Calculated properties

We ran r2SCAN on Ruddlesden–Popper Sr2FeO3F ((001) biaxial strain, ε = +1%) and found that its net magnetic moment μ is 0.69 μ_B/atom.
When Co3Pt3Al2 (space group Fmmm) (on the lattice of Co3Au3Al2) is calculated with PBEsol, the net magnetic moment μ is 0.60 μ_B/atom.
When CrFe4 (space group C2/m) (+1.2% strain applied along the [001] axis) is calculated with PBEsol (remark: doubtful), the net magnetic moment μ is 1.63 μ_B/atom.
When Fe4Co3Pt (space group P4/mmm) is calculated with RPBE, the net magnetic moment μ is 2.12 μ_B/atom.
We ran PBE+U on K2VO3 (space group Cmcm) and found that its net magnetic moment μ is 0.17 μ_B/atom.
When CsFeV2O7 (space group P2/c) is calculated with PBE+U, the net magnetic moment μ is 0.00 μ_B/atom.
When LiCoNbO4 (space group P4322) is calculated with LDA, the net magnetic moment μ is 0.43 μ_B/atom.
When CaV2Si2O8 (space group P-3c1) is calculated with r2SCAN, the net magnetic moment μ is 0.31 μ_B/atom.
When an ultrathin sheet of VWSe4 (in-plane ε_xx = ε_yy = +1%) is calculated with LDA (remark: doubtful: the smearing may have much effect on the result), the net magnetic moment μ is 0.00 μ_B/atom.
We ran PBEsol on awaruite (Ni3Fe) and found that its net magnetic moment μ is 1.19 μ_B/atom. Experimentally, it has a saturation moment per atom of 1.2 μB (Cu3Au type, ordered, approximate).
When PbVO2S (space group P4/mmm) (at p = 9 GPa) is calculated with r2SCAN, the net magnetic moment μ is 0.21 μ_B/atom.
When manganese telluride (space group Cmcm) ((001) biaxial strain, ε = +1.5%) is calculated with PBEsol, the net magnetic moment μ is 0.00 μ_B/atom.
When CoVAs2 (space group Pmn21) is calculated with PBEsol, the net magnetic moment μ is 0.42 μ_B/atom.
When Li4TiCrO6 (space group C2) is calculated with r2SCAN, the net magnetic moment μ is 0.17 μ_B/atom.
We ran PBE on manganese dioxide (space group Pa-3) (FM spin arrangement) and found that its net magnetic moment μ is 1.00 μ_B/atom.
We ran r2SCAN on cobalt (space group Fm-3m) and found that its net magnetic moment μ is 1.77 μ_B/atom. When Co (Fm-3m) is measured, the saturation moment per atom is 1.7 μB (close-packed cubic).
When MnPt6Ni5 (space group P4/mmm) (-1% biaxial strain in the (001) plane) is calculated with PBE, the net magnetic moment μ is 0.76 μ_B/atom.
When Sr4TiV2O10 (space group I4/mmm) is calculated with r2SCAN, the net magnetic moment μ is 0.12 μ_B/atom.
We ran LDA on Fe2CoMnB2 (space group Fmm2) and found that its net magnetic moment μ is 0.65 μ_B/atom.
We ran PBE on Mg5Cu2O7 (space group I4/mmm) and found that its net magnetic moment μ is 0.12 μ_B/atom.
When TaCo2Al (space group P4/mmm) is calculated with LDA, the net magnetic moment μ is 0.00 μ_B/atom. In experiments on TaCo2Al (Fm-3m), the saturation moment per atom is 0.375 μB.
When RuCoNi2Al5 (space group Pmm2) is calculated with PBEsol, the net magnetic moment μ is 0.20 μ_B/atom.
When Ti2AlSe4 (space group Fd-3m) (at p = 9 GPa) is calculated with PBE (remark: doubtful), the net magnetic moment μ is 0.09 μ_B/atom.
When MnFe2Ni9 (space group P-3m1) (+1.5% strain applied along the [11-20] axis) is calculated with PBEsol, the net magnetic moment μ is 1.20 μ_B/atom.